Computed values

a photodiode's simulation (drift-diffusion, with HSE06's gap and AMSET on r²SCAN's bands) gives orthorhombic perovskite lanthanum indate a photodetector bandwidth of 3.10 GHz, an efficiency-bandwidth product of 0.27 GHz, a saturation current density J_sat of 1742.9 A/cm² and a quantum efficiency under 266 nm illumination of 9 %.
Experiment gives Ba4Y2Fe2O11 (Pmc21) a volume of 15.66 Å³/atom (diffraction). r²SCAN+U predicts that Ba4Y2Fe2O11 in Pmc2_1 has a cell volume per atom of 15.7 Å³ per atom.
r²SCANh gives Li2CdTiO4 in P2/c a total magnetic moment per atom of 0.00 μB/atom.
r²SCAN+rVV10 gives Ba2AsI in R-3m a r2SCAN-BTE κl ∥ a at 300 K of 2.32 W m⁻¹ K⁻¹, a lattice thermal conductivity along the b axis at 300 K (BTE, r2SCAN) of 2.32 W m⁻¹ K⁻¹, a c-axis phonon thermal conductivity κph at T = 300 K (Boltzmann transport equation, r²SCAN meta-GGA) of 1.55 W m⁻¹ K⁻¹, a r2SCAN BTE mean free path Λ50 at 50% thermal conductivity accumulation at 300 K of 15.4 nm, an isotropic average of the lattice thermal conductivity tensor at 300 K without isotopic disorder (phonon Boltzmann equation, r2SCAN meta-GGA) of 2.07 W m⁻¹ K⁻¹ and a four-phonon contribution to the total scattering rate of heat-carrying phonons at 300 K (BTE, r2SCAN) of 17.0 %.
r2SCAN gives MgCr2B6 in Immm a charge-current spin polarization Pj (majority spin positive) of 0.00 %, a lowest intraband plasma frequency over all polarization directions of 2.53 eV, a largest plasma energy ħω_p along any direction of 3.40 eV, a resistivity scaling figure of merit ρ0 × λ of 17.4 10⁻¹⁶ Ω m², a resistivity × electron MFP, best axis of 14.1 10⁻¹⁶ Ω m² and a resistivity × electron MFP, worst axis of 25.4 10⁻¹⁶ Ω m².
r²SCAN+rVV10 gives the (110) surface plane of Ag2HgSnTeS3 in Cm a surface energy of 0.41 J/m^2.
r2SCAN predicts that the (221) surface plane of MnFeCo2 in P4/mmm has a work function φ of 4.15 eV.
r²SCAN+U with independent particles and r²SCAN+U's gap gives V3MoO6 in R3 a difference in optical absorption threshold between polarizations of 0.03 eV, an ε∞ (IPA) of 7.10, a linear absorption coefficient at a wavelength of 589 nm of 8.96 per μm and a theoretical maximum solar cell efficiency for a film 50 nm thick of 10.6 %.
Boltzmann equation in r²SCAN+U predicts that La5Mo2O12 in C2 has a relative contribution of phonon coherences to the lattice thermal conductivity at 300 K (BTE, r2SCAN+U) of 10.53 % and a mean relative phonon linewidth at 300 K (BTE, r2SCAN+U) of 2.82 %.
r2SCAN gives dimolybdenum carbide in P-31m a cell volume per atom of 12.4 Å³ per atom.
r²SCAN+rVV10 predicts that the (20-1) surface plane of Cs2ZrW3O12 in C2 has a surface energy of 0.72 J/m^2.
r2SCAN gives the (110) surface plane of SrTa2N4 in Cmcm a VBM depth below vacuum of 4.65 eV.
anisotropic Eliashberg theory in r²SCAN predicts that KCo2P2 in I4/mmm has a Tc (anisotropic Eliashberg, r2SCAN, any SOC correction included) of 0.0 K.
Boltzmann equation in r²SCAN+rVV10, with Se's mass set to 127.6 predicts that InGeSe3 in P-31m (temperature: 300, mass of: Se, mass: 127.6) has a share of κ_lat due to interband phonon tunnelling at 300 K (r2SCAN, Boltzmann equation, mass substitution on one element) of 3.46 %, a relative weight of four-phonon processes in the scattering of heat-conducting phonons at 300 K after changing the mass of one atomic species (r2SCAN Boltzmann transport) of 6.4 %, a phonon mean free path at 50% cumulative lattice thermal conductivity at 300 K (BTE, r2SCAN, one element's mass changed) of 48.8 nm, an a-axis lattice thermal conductivity κ_lat at 300 K with mass substitution on one element (r2SCAN, phonon BTE) of 4.33 W m⁻¹ K⁻¹, a b-axis lattice thermal conductivity at 300 K (BTE, r2SCAN) with the atomic mass of one element changed of 4.33 W m⁻¹ K⁻¹ and a lattice thermal conductivity along the c axis at 300 K (BTE, r2SCAN, one element's mass modified) of 1.11 W m⁻¹ K⁻¹.
r2SCAN predicts that HfZr in P-6m2 has a K0 of 105 GPa.
r²SCAN+U predicts that Na4Cu3FeO8 in C2/m has a K0 of 83 GPa.